DFT results

At the DFT (LDA) level, indium aluminum gallium selenide (InAl2GaSe6) (R3) shows an average volume per atom of 21.3 Å³ per atom.

At the rev-vdW-DF2 level, intermetallic ZrVW (Imma) ((001)-plane biaxial strain: -1%) shows an average volume per atom of 17.2 Å³ per atom.

According to DFT-PBEsol, iron nickel germanide (FeNi2Ge) (P4/mmm) ((001)-plane biaxial strain: -2%) (remark: not the ground state) has an average volume per atom of 10.9 Å³ per atom.

At the rVV10 level, Au1 Ga1 Sb2 Te5 (P3m1) shows an average volume per atom of 30.3 Å³ per atom.

At the MACE-MPA-0 (machine-learned potential) level, Al2 As3 Ga2 Sb1 (Cm) shows an average volume per atom of 24.9 Å³ per atom.

According to rVV10, C1 N2 Nb3 Ru1 (I4mm) has an average volume per atom of 12.1 Å³ per atom.

At the PBEsol+U level, tetragonal PbTiO3 (P4mm) (+1.5% biaxial strain in the (100) plane) shows an average volume per atom of 12.7 Å³ per atom. When unstrained PbTiO3 (P4mm) is measured, the volume is 12.62 Å³/atom (298 K, diffraction).

According to PBE+D3(BJ), Pt3 S2 Se4 (P-3m1) has an average volume per atom of 18.9 Å³ per atom.

According to DFT-PBEsol, lanthanum lutetium oxide (LaLuO3) (P3m1) (uniaxially strained by +0.75% along [11-20]) has an average volume per atom of 14.1 Å³ per atom.

According to DFT-PBE, Br1 Hg2 N1 (R3m) (at 2 GPa) has an average volume per atom of 24.0 Å³ per atom.

According to DFT (LDA), Al3 As4 B1 (P-43m) has an average volume per atom of 19.8 Å³ per atom.

At the PET-OMat-S (machine-learned potential) level, intermetallic Pt3LiPd (Cm) shows an average volume per atom of 14.9 Å³ per atom.

According to DFT-PBEsol, B1 PbS has an average volume per atom of 26.1 Å³ per atom. Measurements on it find a volume of 25.86 Å³/atom (120 K, diffraction).

At the MACE-MPA-0 (machine-learned potential) level, MnFe2Co4Ni5 (Pmmm) (+1.2% uniaxial strain along [001]) shows an average volume per atom of 11.3 Å³ per atom.

At the PET-OMat-S (machine-learned potential) level, intermetallic ZrMoMn2Ru4 (R-3m) ((0001)-plane biaxial strain: -0.75%) shows an average volume per atom of 14.9 Å³ per atom.

At the WC level, Cu1 O1 Sb1 Se1 (R3m) shows an average volume per atom of 18.7 Å³ per atom.

At the DFT (LDA) level, Hf3SnO8 (Pmm2) shows an average volume per atom of 10.7 Å³ per atom.

According to DFT (r2SCAN), Ge3 Si1 (R3m) has an average volume per atom of 22.1 Å³ per atom.

At the DFT (LDA) level, fluorite-type ScH2 ((001)-plane biaxial strain: +3%) shows an average volume per atom of 8.8 Å³ per atom. In the lab, unstrained ScH2 (Fm-3m) shows a volume of 9.12 Å³/atom (diffraction).

At the MACE-MPA-0 (machine-learned potential) level, CaRu2ZrO6 (R32) (at 10 GPa) shows an average volume per atom of 10.8 Å³ per atom.

At the DFT-PBE level, hafnium tin oxide (HfSnO4) (Cmmm) ((001)-plane biaxial strain: -1%) shows an average volume per atom of 12.5 Å³ per atom.

At the PET-OMat-S (machine-learned potential) level, intermetallic Fe3Pt2Pd3 (P-4m2) shows an average volume per atom of 14.3 Å³ per atom.

At the DFT-PBE level, TaNbP2 (Imm2) shows an average volume per atom of 15.9 Å³ per atom.

At the DFT (r2SCAN) level, tungsten molybdenum nitride (WMo3N2) (C2/m) ((010)-plane biaxial strain: +1%) shows an average volume per atom of 12.3 Å³ per atom.

At the DFT-PBEsol level, B1 C3 Mo6 (Amm2) shows an average volume per atom of 10.9 Å³ per atom.

According to SevenNet-l3i5 (machine-learned potential), Pd3Ni3GeSi2 (P-6) (at 8 GPa) has an average volume per atom of 12.6 Å³ per atom.

According to DFT-PBE, gallium aluminum oxide (Ga3AlO6) (R3) has an average volume per atom of 9.7 Å³ per atom.

According to PET-OMAD-S (machine-learned potential), WC-type NbN (P-6m2) has an average volume per atom of 10.7 Å³ per atom. Measurements on NbN (P-6m2) find a volume of 10.44 Å³/atom (diffraction).

According to DFT-PBEsol, iron aluminum hydride (Fe3AlH) (Pm-3m) (uniaxially strained by -0.8% along [110]) has an average volume per atom of 9.6 Å³ per atom.

At the GFN1-xTB (tight binding) level, gray tin (Sn) shows an average volume per atom of 34.4 Å³ per atom. Experimentally, Sn (Fd-3m) has a volume of 34.19 Å³/atom (diffraction).

According to DFT-PBEsol, Ba2 F12 Ge1 Pb1 (C2/m) (uniaxially strained by -3% along [010]) has an average volume per atom of 14.7 Å³ per atom.

According to AM05, Mn2OS (P-6m2) (at 10 GPa) has an average volume per atom of 10.0 Å³ per atom.